When bismuth(III) selenide (C2/m, No. 12) is calculated with r²SCAN+D4, the mean atomic volume is 30 A^3/atom. In the lab, Bi2Se3 (R-3m) shows a volume of 28.38 Å³/atom (diffraction).
We ran DFT-r2SCAN on MnCoB2 (Pmc21) and found that its mean atomic volume is 8 A^3/atom.
When Mg2 O5 Rh2 (Pbam, No. 55) (non-spin-polarized) is calculated with r²SCAN+U, the mean atomic volume is 10 A^3/atom.
We ran DFT-r2SCAN on Ba2MgC6O6N6 (R-3) and found that its mean atomic volume is 11 A^3/atom. In the lab, Ba2MgC6O6N6 (R-3) shows a volume of 11.37 Å³/atom (153 K, diffraction).
When BaCu2NbN3 (P21/m) (no spin) is calculated with DFT-r2SCAN, the mean atomic volume is 14 A^3/atom.
When Be1 F4 Yb1 (Pnna, No. 52) is calculated with DFT-HSE06, the mean atomic volume is 12 A^3/atom.
We ran r²SCANh on SrO (P4/nmm) and found that its mean atomic volume is 17 A^3/atom. As measured, SrO (Fm-3m) has a volume of 14.99 Å³/atom (diffraction).
We ran r²SCAN+U on Li2 Mn1 Ni5 O8 (P42/mmc, No. 131) and found that its mean atomic volume is 9 A^3/atom.
When half-Heusler MgNiBi (F-43m) is calculated with DFT-r2SCAN, the mean atomic volume is 20 A^3/atom.
We ran DFT-r2SCAN on orthorhombic silicon disulfide and found that its mean atomic volume is 27 A^3/atom. When it is measured, the volume is 24.65 Å³/atom (diffraction).
When La2NiO5 (Pc) is calculated with r²SCAN+U, the mean atomic volume is 13 A^3/atom.
When CON2S2 (C2/c) is calculated with HSE06+D3, the mean atomic volume is 17 A^3/atom.